CaSrSF2 (space group P4/mmm, #123), superlattice, 2/2 stacking
functional: r2SCAN
electron effective mass: 0.70 m_e

AgCuZnGeTe4 (space group I-4), +1.5% biaxial strain in the (001) plane
functional: PBEsol
lowest optical phonon at the zone centre (negative if imaginary): 40.95 cm⁻¹

Ru3HfTaTi (space group P3m1, #156), at the lattice parameters of TiTaNbRu3
functional: r2SCAN
density of states within about 0.2 eV of the Fermi level: 0.541 states/eV per atom
Drude plasma energy (mean over directions): 4.255 eV
Drude plasma energy (in the basal plane): 4.099 eV
Drude plasma energy (along c): 4.552 eV
resistivity times mean free path, ρλ (mean over directions): 14.11 10⁻¹⁶ Ω m²
resistivity times mean free path, ρλ (in the basal plane): 14.88 10⁻¹⁶ Ω m²

HfLa2MgO6 (space group R-3, #148)
functional: HSE06
calculated band gap: 6.31 eV

Ge4PbC3 (space group P3m1, #156)
functional: GFN1-xTB (tight binding)
volume: 16.9 Å³/atom

Ta2Ti (space group I4/mmm, #139), at the lattice parameters of TiV2
functional: r2SCAN
resistivity times mean free path, ρλ (in the basal plane): 3.467 10⁻¹⁶ Ω m²
resistivity times mean free path, ρλ (along c): 4.568 10⁻¹⁶ Ω m²

Co2TaMg (space group P4/mmm, #123), +1.6% (001) biaxial strain
functional: r2SCAN
density of states within about 0.2 eV of the Fermi level: 0.502 states/eV per atom
mean Fermi velocity: 3.793 10⁵ m/s
spin polarisation near the Fermi level: 27.88 %
largest spin moment on one atom: 1.053 μB
energy relative to the unstrained cell: 7.221 meV/atom
mean in-plane stress, positive in tension: 4.936 GPa

W3VSi2C6 (space group P3m1), at 10 GPa
functional: r2SCAN
lowest optical phonon at the zone centre (negative if imaginary): 33.10 cm⁻¹

AlGaIn2As4 (space group P-4m2, #115), at the lattice parameters of In2GaAlSb4
functional: PET-OMat-S+D3(BJ) (machine-learned potential)
remark: without LO-TO splitting
highest zone-center phonon: 283 cm-1

zinc germanium phosphide (space group P-4m2, #115), +3% (001) biaxial strain
functional: LDA
volume: 19.9 Å³/atom
expt.: unstrained ZnGeP2 (I-42d): volume 20.05 Å³/atom (diffraction)

ReKCl6 (space group R-3, #148)
functional: r2SCAN
density: 3.462 g/cm³
mean distance to the nearest neighbour: 2.453 Å
lattice constant a: 9.344 Å
lattice constant c: 8.336 Å
mean distance from the K site to its 12 nearest neighbours: 3.508 Å

Sc2GeTe (space group P63/mmc, #194), +3.6% strain applied along the [11-20] axis
functional: r2SCAN+SOC
volume: 23.8 Å³/atom